DFT (PBEsol) gives rock-salt ScBi (uniaxial ε_[111] = +1%, ε⊥ = 0) (remark: without LO-TO splitting) a maximum zone-center phonon frequency (no LO-TO splitting) of 195 cm^-1. DFT (PBEsol) gives Al2NP in P3m1 a lattice parameter along the a axis of 3.457 Å, a cell parameter along the c axis of 5.773 Å, a density ρ of 2.749 g/cm3 and an average nearest-neighbor distance of 2.025 Å. PBE+U predicts that SrMn2VO6 in C2/m has a magnetic moment of 0.90 μ_B/atom. revPBE predicts that Ti3Mo3SiGe2 in P-62m (at the lattice parameters of Ti3Co3SiGe2) has a total density of states (TDOS) at EF of 1.024 states/eV per atom. DFT (PBEsol) predicts that Ba2FeNbO6 in P4/mmm has a formation energy of -2.58 eV atom⁻¹. rev-vdW-DF2 predicts that Ti in P6/mmm (at 4 GPa) has an average volume per atom of 16.2 Å³ per atom. Experiment gives Ti (P63/mmc) at ambient pressure a volume of 17.66 Å³/atom (diffraction). r2SCAN+D3(BJ) gives SnSSe in P3m1 (ordered P3m1 structure with 10% unlike-atom pairs) an E − E(P3m1 order, 40% unlike pairs) of -1.513 meV per atom. PBE+D3(BJ) gives In3P2Sb in P3m1 (remark: doubtful: the k-mesh, or the interpolation on it, may be too coarse) a polycrystalline longitudinal sound velocity of 3.985 km s⁻¹, a transverse elastic wave velocity in the polycrystal of 1.970 km s⁻¹ and a θD from elastic constants of 215.8 K. DFT (PBEsol) gives tetragonal Ruddlesden-Popper Sr3Hf2O7 ([110] axis strained uniaxially by -2%) a hole effective mass mh* harmonically averaged over directions of 1.354 m_0, an E(ε) − E(0) of 3.759 meV per atom and an axial stress under uniaxial loading (tensile positive) of -4.031 GPa. DFT (PBEsol) gives GdLaRu4Si4 in Cmmm ((010) biaxial strain, ε∥ = +1%, ε⊥ = 0) a density of electronic states g(E) within roughly 0.2 eV on either side of the Fermi level of 0.520 states/eV per atom, a spin polarisation in the vicinity of the Fermi level of -4.16 %, a largest single-site spin moment (m_max) of 6.806 Bohr magnetons, an E(ε) − E(0) of 3.862 meV per atom and a mean in-plane stress (negative in compression) of 3.769 GPa. GFN1-xTB (tight binding) predicts that ordered Sn0.375Ge0.625 in P3m1 ([11-20] axis strained uniaxially by +1.5%) has an average volume per atom of 27.4 Å³ per atom. DFT (r2SCAN) predicts that CoRh2O4 in Fd-3m (-2% biaxial strain in the (001) plane) (remark: doubtful) has a hole effective mass mh* harmonically averaged over directions of 1.233 m_0 and an E(ε) − E(0) of 7.419 meV per atom. DFT (PBE) predicts that Hf2Ti5IrSi8 in Pm (+2.4% biaxial strain in the (010) plane) has a density of electronic states g(E) within roughly 0.4 eV on either side of the Fermi level of 0.508 states/eV per atom. PET-MAD-S 1.6 (machine-learned potential) gives In3Al5P8 in P3m1 an isotropic shear modulus μ (Hill approximation) of 39.53 GPa, a VRH Young's modulus of 100.9 GPa, a single-crystal elastic constant C11 of 131.7 GPa, a single-crystal elastic constant C12 of 53.71 GPa, a single-crystal elastic constant C13 of 36.57 GPa and a single-crystal elastic constant C33 of 160.2 GPa. DFT (PBEsol) gives LaZn2 in Imma (at 6 GPa) a density of electronic states g(E) within roughly 0.2 eV on either side of the Fermi level of 0.606 states/eV per atom. DFT (r2SCAN) gives Ba2TiSi2O8 in P4bm (+1.5% biaxial strain in the (001) plane) an out-of-plane strain ε⊥ for the (001) orientation of -1.524 %. HSE06@PBE predicts that Sr2HfSnO6 in P4/mmm has a computed band gap of 4.06 eV. DFT (LDA) predicts that Ge2Ga2S5 in P-3m1 (remark: doubtful: it includes the strain energy of another functional's geometry) has a formation energy of -0.52 eV atom⁻¹. hybrid DFT (HSE06) predicts that ZrSiC2 in R3m has a computed band gap of 1.70 eV. MACE-MPA-0 (machine-learned potential) gives BeZn2S2Te in Imm2 a formation energy of -0.65 eV atom⁻¹. revPBE gives In2O3 in C2/m an average volume per atom of 14.0 Å³ per atom. Experiment gives In2O3 (R-3c) a volume of 12.61 Å³/atom (diffraction). DFT (PBEsol) gives Au in Fm-3m a density of electronic states g(E) within roughly 0.2 eV on either side of the Fermi level of 0.286 states/eV per atom, a mean Fermi speed of 13.34 10⁵ m/s, an isotropic shear modulus μ (Hill approximation) of 25.35 GPa, a VRH Young's modulus of 72.52 GPa, a single-crystal elastic constant C11 of 192.7 GPa and a single-crystal elastic constant C12 of 164.7 GPa. As measured, it has a shear modulus of 28.5 GPa (polycrystal, hard-drawn), a Young's modulus of 78.5 GPa (fcc, hard-drawn metal), a C11 of 186 GPa (fcc, single crystal, 298 K) and a C12 of 157 GPa (single crystal, 298 K, adiabatic). DFT (PBEsol) predicts that WMoPt2 in Pm has a density of electronic states g(E) within roughly 0.2 eV on either side of the Fermi level of 0.742 states/eV per atom. revPBE+D3(BJ) predicts that In2AlN3 in Cmc2_1 (biaxially strained by -1.6% in the (100) plane) has a computed minimum direct band gap of 1.155 eV.